First-principles data

Compound & Symmetry & Method & Volume [Å³ per atom] & experimental value \\
\hline
Cd6 Hg1 Mg5 S6 Te6 & P31m, No. 157 & GGA-PBEsol & 28.7 & - \\
O8 Sn1 Zr3 & R-3, No. 148 & PET-OMAD-S (machine-learned potential) & 11.4 & - \\
cobalt sulfarsenide & P2$_{1}$3, No. 198 & GGA-PBEsol & 13.9 & CoAsS (Pca21): volume 14.51 Å³/atom (diffraction) \\
Hf2TiC3 & P-3m1 & PET-MAD-S 1.6 (machine-learned potential) & 11.8 & - \\
Cu1 S1 Te1 Zn1 & R3m, No. 160 & GGA-PBEsol & 21.6 & - \\
ordered Si$_{1.5}$Ge$_{1.5}$N$_{4}$ & Pm, No. 6 & GGA-PBE & 11.6 & - \\
Pt1 Si2 Ti1 & Pmn2$_{1}$, No. 31 & GGA-PBE & 15.5 & - \\
Pb1 S2 Zn1 & Cm, No. 8 & PET-OMAD-S (machine-learned potential) & 24.0 & - \\
Sc4Ga3AlN8 & Cm & WC & 10.3 & - \\
Al5 As6 In1 & Pmm2, No. 25 & r²SCAN & 23.7 & - \\
ordered Ta$_{0.5}$Nb$_{0.5}$W$_{6}$ & Cmmm, No. 65 & GFN1-xTB (tight binding) & 16.9 & - \\
K1 Na1 O3 Te1 & P3, No. 143 & r²SCAN & 17.7 & - \\